formula & symmetry & case & functional & remark & result & experiment \\
\hline
NbFeGe2 & Pmmn, orthorhombic & moments aligned in the same direction & r2SCAN & - & maximum atom-resolved spin moment 2.830 μ_B & - \\
Cr3K2CsTe6 & C2/m, monoclinic & alternating spin-up and spin-down (001) planes & optPBE-vdW & - & maximum atom-resolved spin moment 3.117 μ_B & - \\
MnNa2SiSe4 & P-4, tetragonal & +1% equibiaxial strain in (100) & r2SCAN & - & maximum atom-resolved spin moment 4.369 μ_B; strain energy 0.622 meV atom⁻¹; avg. in-plane stress (+ = tension) 0.468 GPa & - \\
layered perovskite potassium tetrafluoronickelate & - & - & HSE06 & not the ground state & maximum atom-resolved spin moment 1.766 μ_B & ordered moment = 2 μB (K2NiF4 type, for Ni) \\
CrAs2 & Pnnm & spins 90° spiral & HSE06 & - & maximum atom-resolved spin moment 2.181 μ_B & - \\
CuMoO4 & Cmmm, orthorhombic & - & HSE12s & - & maximum atom-resolved spin moment 0.806 μ_B & - \\
iron oxyfluoride & P4_12_12, tetragonal & - & HSE06 & not the ground state & maximum atom-resolved spin moment 4.149 μ_B & FeOF (tetragonal, P42/mnm): ordered moment = 4.8 μB (for Fe, neutron diffraction) \\
C8H20AsLiO4 & C2/c, monoclinic & under an applied pressure of 6 GPa & rVV10 & doubtful: the result may have an error that comes from the set-up or the analysis & maximum atom-resolved spin moment 0.841 μ_B & - \\
copper chromate & Cmcm, orthorhombic & - & M06-SX & - & maximum atom-resolved spin moment 0.813 μ_B & - \\
VCsAs2O7 & C2, monoclinic & +4.5% equibiaxial strain in (010), other strain components zero & HSE06 & - & maximum atom-resolved spin moment 1.882 μ_B & - \\
H2MnO2 & C2/m, monoclinic & -3% equibiaxial strain in (001), other strain components zero & rev-vdW-DF2 & - & maximum atom-resolved spin moment 4.445 μ_B; strain energy 9.999 meV atom⁻¹; avg. in-plane stress (+ = tension) -5.767 GPa & unstrained H2MnO2 (trigonal, P-3m1): ordered moment = 4.9 μB (for Mn, 4.2 K) \\
SrVF6 & R-3m & spins ferromagnetic & r2SCAN & - & maximum atom-resolved spin moment 0.964 μ_B & - \\
C10H14FeN4O12 & P-1, triclinic & under an applied pressure of 2 GPa & mBJ & - & maximum atom-resolved spin moment 3.741 μ_B & - \\
FeAs & I41md & - & N12-SX & - & maximum atom-resolved spin moment 2.089 μ_B & FeAs (MnP type, Pnma): ordered moment = 0.5 μB (for Fe, double-helical spin order) \\
RuVO3 & R-3 & - & HSE06 & doubtful & maximum atom-resolved spin moment 1.810 μ_B & - \\
half-Heusler NiErSb & - & +2% equibiaxial strain in (110), other strain components zero & HSE06 & - & maximum atom-resolved spin moment 3.019 μ_B; strain energy 11.72 meV atom⁻¹; avg. in-plane stress (+ = tension) 4.319 GPa & - \\
uranium nitride chloride & P4/nmm, tetragonal & +3% uniaxial deformation along [001], cell otherwise fixed & LDA+U & - & maximum atom-resolved spin moment 1.996 μ_B & - \\
neptunium trichloride & P6_3/m, hexagonal & - & PBEsol+SOC & - & maximum atom-resolved spin moment 3.615 μ_B; largest orbital moment magnitude on any atom 4.606 μ_B & - \\
V2MgO4 & I4_1/amd, tetragonal & under an applied pressure of 2.5 GPa & N12 & - & maximum atom-resolved spin moment 1.519 μ_B & V2MgO4 (I41/amd) at ambient pressure: ordered moment = 0.7 μB (for V, neutron diffraction) \\
HoSCl & Pmmn & at 8 GPa & SOGGA & doubtful: the cells may be in different spin or electronic states, so their differences needn't come from the stated change & maximum atom-resolved spin moment 3.755 μ_B & - \\
Na2HgMnCl6 & R3 & spins ferromagnetic & PBEsol & - & maximum atom-resolved spin moment 4.356 μ_B & - \\
Cu3BaO4 & Cmmm, orthorhombic & +2.25% uniaxial deformation along [001], cell otherwise fixed & r2SCAN & doubtful & maximum atom-resolved spin moment 0.000 μ_B; strain energy 42.63 meV atom⁻¹ & - \\
CdGdAsO & P4/nmm, tetragonal & -1.6% equibiaxial strain in (001) & r2SCAN & - & maximum atom-resolved spin moment 6.752 μ_B; strain energy 5.751 meV atom⁻¹; avg. in-plane stress (+ = tension) -2.964 GPa & - \\
AlMn3Te6 & Pm, monoclinic & - & HSE06 & - & maximum atom-resolved spin moment 4.189 μ_B & - \\